Calculated properties

GAM predicts that W₆Ta₅Hf (Immm, no. 71) (remark: doubtful: it includes the strain energy of another functional's geometry) has a ΔHf of 0.01 eV/atom.
DFT-PBEsol predicts that M'-type ytterbium tantalate has a volume of 11.6 Å3/atom. Experimentally, YbTaO4 (P2/c) has a volume of 11.96 Å³/atom (diffraction).
DFT-HSE06 predicts that gallium on the beryllium site (Ga_Be) in Be₂LiNaP₂ (P3̄m1, no. 164) (1 of 8 replaced) (remark: doubtful: it includes the strain energy of another functional's geometry) has a substitutional energy of 1.44 eV.
DFT-PBEsol gives Ga₂In₂Mg (P4/mbm, no. 127) a ΔHf of -0.01 eV/atom.
PET-MAD-S 1.6 (machine-learned potential) predicts that the rutile molybdenum dioxide (110) surface (P4₂/mnm, no. 136) (3.5 Å thick film) has a surface energy per unit area of 1.72 J m-2.
r2SCAN+rVV10 gives titanium on the tin site (Ti_Sn) (site 2 of 2) in Sn₂MoNbS₈ (Pmm2, no. 25) (1 of 4 replaced) a substitutional energy of -3.43 eV.
DFT-HSE06 gives the Co₃Si (101) surface (I4/mcm, no. 140) (6.0 Å thick film) (remark: doubtful) a work function Φ of 4.58 eV.
DFT-r2SCAN predicts that cadmium on the mercury site (Cd_Hg) (site 2 of 5) in ZnHg₅S₆ (P3m1, no. 156) (1 of 20 replaced) has an a-axis lattice constant of 4.114 Å, a lattice parameter c of 20.36 Å, an average distance from the impurity site to the 4 nearest atoms of 2.533 Å and a relative change in volume per atom of -0.116 %.